Calculated properties

compound; symmetry; case; method; ionisation energy [eV]; observed
tetragonal Bi₂O₂Se; I4/mmm; (101) facet, 7.4 Å thick; PBEsol; 4.77; Bi2O2Se (I4/mmm): ionisation energy 5.1 eV (n-type, valence band level)
alpha-Ga₂O₃; R3̄c; (0001) facet, 9.0 Å thick; r2SCAN; 7.02; -
NaLiCl2; P4/mmm; (110) surface, 13.4 Å film; PBEsol; 6.70; -
monoclinic GeSiN₂O; P2₁; (100) facet, 19.2 Å thick; LDA; 7.09; -
SnS2; Fd-3m; (001) surface, 10.6 Å film; PBE0@PBE; 7.02; SnS2 (2H polytype, hexagonal layered, P-3m1): ionisation energy 6.44 eV (single crystal, (001) face, 300 K, XPS valence band and secondary electron cut-off)
cubic NbFeSb; F4̄3m; (110) facet, 4.2 Å thick; r2SCAN; 4.15; -
TiO₂-B; -; (001) facet, 12.7 Å thick; PBEsol; 7.00; TiO2 (P42/mnm): ionisation energy 7.57 eV (single crystal, (001) face, UPS work function plus XPS valence-band edge)
galena (PbS); -; (001) facet, 11.8 Å thick; r2SCAN; 4.64; PbS (Fm-3m): ionisation energy 5 eV (photoemission threshold)